Computed values

Br₆Cs₂U (space group Fm-3m) by DFT-PBEsol -> length of lattice vector a 11.00 Å, crystal density 4.908 g/cm^3, mean nearest-neighbor separation 3.003 Å, min. internuclear distance 2.749 Å [measured: a = 11.07 Å (X-ray powder diffraction)]
CN₃Nb₂Ti₂ (space group C2/m), O substituting for N (O_{N}) (next to 3 Nb and 3 Ti), 8.33% O by DFT-r2SCAN -> length of lattice vector a 10.20 Å, unit-cell parameter b 3.075 Å, cell parameter along the c axis 5.366 Å, ⟨d⟩ from the doped site to its 6 NNs 2.289 Å, change in cell volume per atom 0.298 %
orthorhombic CW₂ by DFT-r2SCAN -> length of lattice vector a 4.716 Å, unit-cell parameter b 6.081 Å, cell parameter along the c axis 5.206 Å [measured: a = 4.719, b = 6.017, c = 5.181 Å (single crystal, single-crystal X-ray diffraction, on the paper's own axes)]
AlGa₅MgN₂P₅ (space group P1), middle pair by DFT-r2SCAN -> length of lattice vector a 6.314 Å, unit-cell parameter b 7.237 Å, cell parameter along the c axis 11.88 Å, shortest Mg–Mg distance 4.247 Å
AlB₆Hf₂ (space group P6/mmm) by DFT-r2SCAN -> length of lattice vector a 5.350 Å, cell parameter along the c axis 3.424 Å, crystal density 8.780 g/cm^3, mean nearest-neighbor separation 2.001 Å, min. internuclear distance 1.766 Å
CsGaCl3 (space group P-1) by DFT-PBEsol -> length of lattice vector a 6.184 Å, unit-cell parameter b 7.115 Å, cell parameter along the c axis 8.333 Å, crystal density 3.019 g/cm^3, mean nearest-neighbor separation 2.488 Å, min. internuclear distance 2.241 Å
In₃Te₈Y₃Zr (space group R-3m) by DFT-r2SCAN -> length of lattice vector a 8.663 Å, cell parameter along the c axis 24.17 Å
AlC₃Y₃ (space group Pmma), Cd substituting for Al (Cd_{Al}), 1 in 4 by DFT-r2SCAN -> length of lattice vector a 7.072 Å, unit-cell parameter b 3.575 Å, cell parameter along the c axis 10.07 Å, average nearest-neighbor distance at the doped site 2.301 Å, change in cell volume per atom 1.087 %
fluorite-type AmO₂ by DFT-PBEsol -> length of lattice vector a 5.328 Å [measured: a = 5.38 Å (fluorite, 298 K)]
Hf₃N₇TiZr₃ (space group I4mm), C substituting for N (C_{N}) (site 5 of 7), 7.14% C by DFT-r2SCAN -> length of lattice vector a 3.204 Å, cell parameter along the c axis 31.68 Å, ⟨d⟩ from the doped site to its 6 NNs 2.269 Å, change in cell volume per atom 0.551 %
Sc₃Zr (space group P4/mmm) by DFT-r2SCAN -> length of lattice vector a 3.244 Å, cell parameter along the c axis 9.274 Å, crystal density 3.847 g/cm^3, mean nearest-neighbor separation 3.207 Å, min. internuclear distance 3.195 Å
Ga₂Ti₅Zn (space group I4/mmm) by DFT-r2SCAN -> length of lattice vector a 3.998 Å, cell parameter along the c axis 15.80 Å, crystal density 5.838 g/cm^3, mean nearest-neighbor separation 2.787 Å, min. internuclear distance 2.774 Å